With r2SCAN meta-GGA, we obtain for the (010) surface of GeN4SiSn in P21/m, no. 11 (film thickness 6.3 Å) an electron affinity of 5.11 eV.
With GGA-PBE, we obtain for the (001) surface of scheelite-type HfO4Si in I41/a, no. 88 (film thickness 10.5 Å) an electron affinity of 2.88 eV.
Calculations on the (0001) surface of AuCu3O2 in R-3m (8.7 Å film) with GGA-PBEsol yield an electron affinity of 5.05 eV.
With GGA-PBE, we obtain for the (111) surface of antifluorite Na2S (film thickness 11.3 Å) an electron affinity of 1.58 eV.
When the (100) surface of Ga2O3 (C2/m) is measured, the electron affinity is 4 eV (single crystal, (100) face, photoemission spectroscopy). Calculations on the (100) surface of beta-Ga2O3 in C2/m (17.9 Å film) with HSE06@PBE yield an electron affinity of 4.43 eV.
With HSE06@PBE, we obtain for the (11-20) surface of HgZn3S4 in P3m1 (7.7 Å film) an electron affinity of 3.74 eV.
Calculations on a 2D form of S3SeW2 in Cm, no. 8 (thickness of 3 layers) with HSE06 hybrid DFT (remark: doubtful) yield an electron affinity of 3.32 eV.
With GGA-PBE, we obtain for the (100) surface of GeSc2Se2Te2 in Imm2, no. 44 (film thickness 8.6 Å) an electron affinity of 4.08 eV.
Calculations on the (100) surface of C3PbSi2 in Imm2, no. 44 (film thickness 9.8 Å) with PW91 yield an electron affinity of 4.77 eV.
Calculations on the (010) surface of AlGaN3Sc in C2/c, no. 15 (film thickness 4.6 Å) with GGA-PBE yield an electron affinity of 3.19 eV.
In the lab, S2W (R3m) shows an electron affinity of 3.62 eV (film, 1 layer, inverse photoemission with UPS). With DFT-LDA, we obtain for a 2D form of S2W in P63/mmc, no. 194 (1 layer thick) an electron affinity of 3.95 eV.
With PBE+D3(BJ), we obtain for the (010) surface of InAlGa2P4 in Cm (7.9 Å film) an electron affinity of 3.80 eV.
With GGA-PBE, we obtain for the (110) surface of BCa3N3 in P4/mmm, no. 123 (film thickness 5.0 Å) an electron affinity of 1.29 eV.
With GGA-PBEsol, we obtain for the (010) surface of O4SiSn in Pc, no. 7 (film thickness 5.3 Å) an electron affinity of 5.58 eV.
When AlN (phase not stated) is measured, the electron affinity is 1.9 eV (clean surface, approximate). With DFT-LDA, we obtain for the (001) surface of B1 AlN (film thickness 6.1 Å) an electron affinity of 1.84 eV.
With GGA-PBEsol, we obtain for the (11-20) surface of AlAsInSb in R3m, no. 160 (film thickness 4.3 Å) an electron affinity of 3.74 eV.
With HSEsol, we obtain for the (11-20) surface of GeSi in P-3m1, no. 164 (slab thickness 9.9 Å, H-passivated) an electron affinity of 3.30 eV.
Calculations on the (001) surface of tetragonal GeO2 (film thickness 4.4 Å) with PBE+D3(BJ) yield an electron affinity of 6.37 eV.
Calculations on a 2D form of Pt2Se3Te3Zr in Cm, no. 8 (thickness of 2 layers) with rev-vdW-DF2 (remark: doubtful) yield an electron affinity of 4.64 eV.
Calculations on a 2D form of Ge2SSe (-1.2% in-plane biaxial strain) with GGA-PBE yield an electron affinity of 3.38 eV.
Calculations on a 2D form of AlGaTe2 with revPBE (remark: doubtful) yield an electron affinity of 3.26 eV.
In experiments on O2Si (amorphous), the electron affinity is 0.9 eV (300 K, approximate). With GGA-PBEsol, we obtain for the (100) surface of rutile-type O2Si (film thickness 10.5 Å) an electron affinity of 3.90 eV.
Calculations on the (0001) surface of ScInO3 in R-3 (14.2 Å film) with DFT-LDA yield an electron affinity of 3.51 eV.
Measurements on TeZn (F-43m) find an electron affinity of 3.5 eV (approximate value). Calculations on the (10-10) surface of wurtzite TeZn (film thickness 11.1 Å) with HSE06@PBE yield an electron affinity of 3.07 eV.
With r2SCAN meta-GGA, we obtain for a 2D form of Br2ClCr an electron affinity of 4.62 eV.
With GGA-PBEsol, we obtain for the (11-20) surface of BrCl3Li4 in R-3m, no. 166 (film thickness 7.4 Å) an electron affinity of 1.35 eV.
With PBE+D3, we obtain for a (10-10) film of GaN (about 14 Å thick, with In for the outermost Ga) an electron affinity of 3.94 eV.
With r2SCAN meta-GGA, we obtain for a sheet of SiP an electron affinity of 3.88 eV.
When CaTe (Fm-3m) is measured, the electron affinity is 3.53 eV (temperature dependence of conductivity and thermionic emission). With PBEsol+D3(BJ), we obtain for the (001) surface of NaCl-type CaTe (film thickness 15.7 Å) an electron affinity of 3.10 eV.
With r2SCAN+rVV10, we obtain for a 2D form of CrP2Se8V in C2, no. 5 (1 layer thick) an electron affinity of 5.14 eV.
Calculations on a (110) film of InP (about 8 Å thick, with Sb for the outermost P) with BLYP yield an electron affinity of 3.20 eV.
Experimentally, SeZn (cubic, F-43m) has an electron affinity of 4.09 eV. Calculations on a 2D form of SeZn in P4/nmm, no. 129 (thickness of 4 layers) with PBE+D3 yield an electron affinity of 3.93 eV.